r²SCAN predicts that a neutral vacant Ca site in BaCaSbBr (R3̄m) (32-site supercell, all Δμ = 0 relative to the elemental phases) has a defect formation energy of 4.2 eV.
PET-OMAD-S (machine-learned potential) gives Ge-site Ir in Cu₂GeTe₃ (Cm) (site fraction 1/5) a substitution energy of 1.1 eV.
Measurements on bulk ScPd2Sn (Fm-3m) find a band gap of 0 eV (a metal, no gap). r²SCAN predicts that the Heusler ScPd₂Sn (110) surface (9.2 Å thin film) has a calculated band gap of 0.0 eV.
rVV10 gives a neutral Mo-on-S antisite (site 3 of 6) in TaMoS₃Se (P3m1) (periodic cell with 36 atoms) a density of states within about 0.4 eV of the Fermi level of 0.438 states/eV per atom.
r2SCAN+rVV10 predicts that a neutral Nb-on-Pt antisite in NbCo2Pt (P4/mmm) (32-atom cell) has a density of states within about 0.4 eV of the Fermi level of 0.506 states/eV per atom, a spin polarisation near the Fermi level of -15.78 %, a net spin moment of the cell of 10.19 μB and a largest spin moment on one atom of 0.946 μB.
r²SCAN predicts that Si-site Cr in Cu₂ZnSiSe₄ (Pmn2₁) (site fraction 1/4) has a lattice constant a of 7.774 Å, a lattice constant b of 6.764 Å, a lattice constant c of 6.457 Å, a mean distance from the doped site to its 4 nearest neighbours of 2.372 Å and a change in volume per atom of 0.447 %.
HSE gives the RhCu₅ (101) surface (P4/mmm) (10.0 Å thin film) a density of states within about 0.2 eV of the Fermi level of 0.362 states/eV per atom.
PET-MAD-S 1.6 (machine-learned potential) gives La₂GaAlSi₄ (Amm2) a transverse speed of sound in a polycrystal of 3.027 km/s and an elastic Debye temperature of 366.1 K.
MACE-MPA-0 (machine-learned potential) gives LaCoPdSb2 (P4/nmm) a lowest optical phonon at the zone centre (negative if imaginary) of 37.23 cm⁻¹.
GGA-PBEsol gives RuCoCu₂ (P4/mmm) a density of states within about 0.2 eV of the Fermi level of 1.239 states/eV per atom, a mean Fermi velocity of 2.847 10⁵ m/s, a spin polarisation near the Fermi level of -38.06 %, a shear modulus (Hill average) of 71.31 GPa, a Young's modulus (Hill average) of 192.7 GPa and an elastic constant C11 of 313.7 GPa.
GGA-PBEsol gives the HfZrO₄ (110) surface (I4₁/amd) (5.3 Å thin film) a calculated smallest direct gap of 2.162 eV.
Measurements on undoped Cd4SiSe6 (monoclinic, Cc) find a band gap of 1.95 eV. HSE predicts that Se-site P (site 2 of 6) in Cd₄SiSe₆ (Cc) (site fraction 1/24) has a calculated widest gap near the Fermi level of 1.293 eV and a calculated gap between filled and empty levels of 0.000 eV.
HSE gives Ag-site Zn (next to 2 Ag, 6 Ca and 1 Sr) in SrCa₃Ag₄ (Pmm2) (site fraction 1/16) a density of states within about 0.4 eV of the Fermi level of 0.478 states/eV per atom.
GGA-PBEsol predicts that the (010) surface of SrMg5In6 (Cmmm) (21.2 Å film) (remark: doubtful) has a density of states within about 0.2 eV of the Fermi level of 0.521 states/eV per atom.
GGA-PBEsol gives InSnBi (I4mm) a bulk modulus of 49 GPa.
GGA-PBEsol gives Rb substituting for K (site 1 of 2) in KTe (P-62m) (1 in 18) a substitution energy of 0.0 eV.
r²SCAN gives the VAu (100) surface (P2₁/m) (10.9 Å thin film) a work function of 4.2 eV.
HSE predicts that the GdFeO3-type BiMnO₃ (001) surface (8.1 Å thin film) (remark: doubtful: it includes the strain energy of another functional's geometry) has a surface energy of 0.3 J/m2.
r²SCAN gives a neutral As-on-Ga antisite (site 2 of 3) in Ga₃AlN₂As₂ (Cm) (periodic cell with 32 atoms) a largest shift of a host atom of 0.423 Å.
HSE predicts that MgSeO₃ (Pnma) has a calculated widest gap near the Fermi level of 5.569 eV and a calculated gap between filled and empty levels of 5.569 eV.
HSE gives the CsAu₂F₇ (001) surface (C2/c) (9.4 Å thin film) a calculated band gap of 4.2 eV.
OFR2 predicts that neutral H in an interstitial position in Mn₆CN₂ (P3̄1m) (periodic cell with 27 atoms) has a density of states within about 0.4 eV of the Fermi level of 0.596 states/eV per atom, a spin polarisation near the Fermi level of 8.56 %, a net spin moment of the cell of 40.3 μB and a largest spin moment on one atom of 2.361 μB.
HSE06+D3(BJ) gives In-site Al (site 1 of 2) in In₃Te₄ (R3̄m) (site fraction 1/12) (remark: doubtful) a density of states within about 0.4 eV of the Fermi level of 0.198 states/eV per atom.
r²SCAN predicts that Ir₄ZnSn₇ (Fd3̄m) (dopants far apart) has a shortest distance between the two Zn atoms of 5.464 Å.
In experiments on undoped NiMoO4 (C2/m), the band gap is 2.0 eV. HSE predicts that O-site H (site 5 of 5) in α-NiMoO₄ (C2/m) (site fraction 1/16) has a calculated widest gap near the Fermi level of 2.585 eV, a calculated gap between filled and empty levels of 2.585 eV, a net spin moment of the cell of 7 μB and a largest spin moment on one atom of 1.739 μB.
HSE gives the LaPdGa₂Si (010) surface (Imm2) (12.6 Å thin film) a density of states within about 0.2 eV of the Fermi level of 0.320 states/eV per atom.
v2-sregTM gives MgAg₂Cu (I4̄m2) a calculated band gap of 0.0 eV.
r²SCAN gives the MnFe₂Pt₂Ni (110) surface (P4/mmm) (7.6 Å thin film) (remark: not the ground state) a density of states within about 0.2 eV of the Fermi level of 0.690 states/eV per atom, a spin polarisation near the Fermi level of -48.00 % and a largest spin moment on one atom of 4.300 μB.
r2SCAN+SOC predicts that NbPt12Zn3 (P4/mmm) has a density of states within about 0.4 eV of the Fermi level of 0.644 states/eV per atom.
r²SCAN predicts that LaY3Sc4Pt8 (I4/mmm) has a volume of 20 Å³/atom.
TASK gives the (010) surface of YHOSe (P21/m) (17.8 Å film) a calculated smallest direct gap of 3.767 eV.
r²SCAN predicts that Cl substituting for Te in Hf5Te4 (I4/m) (1 in 12) has a density of states within about 0.4 eV of the Fermi level of 0.516 states/eV per atom.